Computed values

## CoCrS2Br2 [P21/m], two-dimensional structure, 2-layer-thick film
vdW-DF results
ionization energy: 5.65 eV

## Cr3GaC2 [P63/mmc], neutral C-site vacancy, supercell size: 48 atoms, reference: pure elements
PET-OMat-S (machine-learned potential) results
formation energy: 0.36 eV

## Mg2YAg [F-43m], (110) surface, 9.9 Å film
hybrid DFT (HSE06) results
remark: doubtful: it includes the strain energy of another functional's geometry
surface energy: 0.89 J/m2

## Ga6SbAs5 (10-10) [P31m], t_film = 18.2 Å
DFT (PBEsol) results
ionization energy: 4.79 eV

## Ba2Mg6Si3 [P-62m]
SCAN+rVV10 results
remark: doubtful: it includes the strain energy of another functional's geometry
formation energy: -0.27 eV/atom

## Zr5TiZn6 [Cmmm], (010) surface, 13.8 Å film
DFT-LDA results
density of states within about 0.2 eV of the Fermi level: 0.752 states/eV per atom

## LiSnBr3 [R3c], (11-20) surface, 14.4 Å film
HISS results
electron affinity: 3.43 eV

## Ir3Pt [I4/mmm], neutral C at an interstitial site, Pt-rich case, periodic cell with 32 atoms
DFT (r2SCAN) results
formation energy: 2.19 eV

## SnSTe [I41md], I substituting for Te, 1 in 8
DFT (r2SCAN) results
density of states within about 0.4 eV of the Fermi level: 0.271 states/eV per atom

## In2PbF4 [I4/mmm], two-dimensional structure, 1-layer
HSE06+BSE results
binding energy of the lowest direct exciton: 1.197 eV
energy of the lowest bright exciton: 2.413 eV

## HfZr3O8 [C222], Y substituting for Zr (site 1 of 2), site fraction 1/12
DFT (PBEsol) results
remark: doubtful: the moment doesn't fit the electron count, so bands are partly filled on this k-mesh
net spin moment of the cell: 0.893 μB
largest spin moment on one atom: 0.086 μB

## ZrGaSe [P4/nmm], P substituting for Se, site fraction 1/8
DFT (r2SCAN) results
lattice constant a: 3.685 Å
lattice constant c: 8.543 Å
change in volume per atom: -0.313 %

## Y3Se2 (11-20) [R-3m], t_film = 5.8 Å
DFT (r2SCAN) results
work function: 2.82 eV

## Sc3IrGa5 [P-62m]
PET-MAD-S 1.6 (machine-learned potential) results
lowest optical phonon at the zone centre (negative if imaginary): 108.9 cm⁻¹

## Sc3RhGaAl2Sn2, (010) surface slab, ~12 Å slab cut parallel to {10-10} of the hexagonal parent structure, with Mg occupying the outermost Sc sites
BEEF-vdW results
density of states within about 0.2 eV of the Fermi level: 0.451 states/eV per atom

## Pt2Ag5 [C2/m]
vdW-DF2 results
density of states within about 0.2 eV of the Fermi level: 0.312 states/eV per atom

## SrCaGe [P-62m]
DFT (r2SCAN) results
formation energy: -0.69 eV/atom

## Ta2Mo3 [P4/mmm]
DFT (PBEsol) results
formation energy: -0.17 eV/atom

## Ti2Ag [I4/mmm], Ru substituting for Ag, site fraction 1/9
DFT (r2SCAN) results
substitution energy: -0.68 eV

## HfTiN2 [R-3m], (11-20) surface, 7.7 Å film
r2SCAN+SOC results
remark: doubtful: it includes the strain energy of another functional's geometry
surface energy: 2.95 J/m2

## Hf2ZrSe6, neutral Se-site vacancy (next to 3 Hf) in a sheet, supercell of 27 atoms
hybrid DFT (HSE06) results
ionization energy: 4.77 eV

## Ba3VO6 [Cmc21], Cs substituting for Ba (7-fold site), 16.7% Cs doping
DFT (r2SCAN) results
remark: doubtful: the cells may differ in a second way, such as a distortion that only some of them made, so their differences needn't come from the stated change
net spin moment of the cell: 1 μB

## NbVW2 [F-43m], Fe substituting for W (next to 4 V and 4 W), 6.25% Fe doping
SCAN+rVV10 results
density of states within about 0.4 eV of the Fermi level: 0.740 states/eV per atom

## MgIn2CuAl3Ge2 [Amm2]
PET-OMat-S (machine-learned potential) results
formation energy: 0.00 eV/atom

## VMo4 (0001) [R-3m], t_film = 17.9 Å
hybrid DFT (HSE06) results
computed band gap: 0.00 eV

## Ni6Sn4InBi [Amm2]
DFT (r2SCAN) results
mean distance from Bi to its 6 nearest neighbours: 2.655 Å

## LiVOsPb [F-43m]
hybrid DFT (HSE06) results
computed band gap: 0.73 eV

## NiFe [I41/amd]
DFT (r2SCAN) results
net magnetic moment: 1.85 μB/atom
experiment: Fe0.5Ni0.5 (alloy, Fm-3m): saturation moment per atom 1.69 μB (experimental value quoted from Swartzendruber et al.)

## La4CoSnBi [P21/m], neutral Co-on-Sn antisite, 28-atom cell, from the pure elements
DFT (PBEsol) results
remark: doubtful: it relaxed to a cell whose proportions differ from the given one's by over 8%
formation energy: 3.31 eV

## BaCa2As2O8 [R-3], neutral As vacancy, 26-atom cell, from the pure elements
DFT (r2SCAN) results
remark: doubtful: the cell, or its vacuum, may be too small for this result
formation energy: 9.30 eV

## SnSe [P21/m], two-dimensional structure, 2-layer-thick film
rVV10 results
remark: doubtful: the cells may differ in a second way, such as a distortion that only some of them made, so their differences needn't come from the stated change
electron affinity: 3.73 eV
experiment: SnSe (orthorhombic (GeS-type, Pnma)): electron affinity 4.03 eV ((100) face, photoemission plus optical absorption)

## CsCl-type PdAl, Ga substituting for Pd, 12.5% Ga doping
DFT (r2SCAN) results
density of states within about 0.4 eV of the Fermi level: 0.255 states/eV per atom